{"compound": "Ti2PdAg", "space_group": "Fm-3m", "method": "LDA", "remark": "doubtful", "atomic volume [A^3/atom]": 15.5}
{"compound": "ordered Cd0.75Zn0.25Te", "space_group": "Cm, #8", "method": "PBEsol+D3", "atomic volume [A^3/atom]": 31.3}
{"compound": "InBP2", "space_group": "Pmc21, #26", "system": "using the GaBP2 cell parameters", "method": "M06-2X", "calculated lowest direct bandgap [eV]": 2.686}
{"compound": "CuInTe2", "space_group": "I-42d, #122", "method": "PET-OMat-S (machine-learned potential)", "atomic volume [A^3/atom]": 31.2, "lab value": "volume = 29.33 Å³/atom (diffraction)"}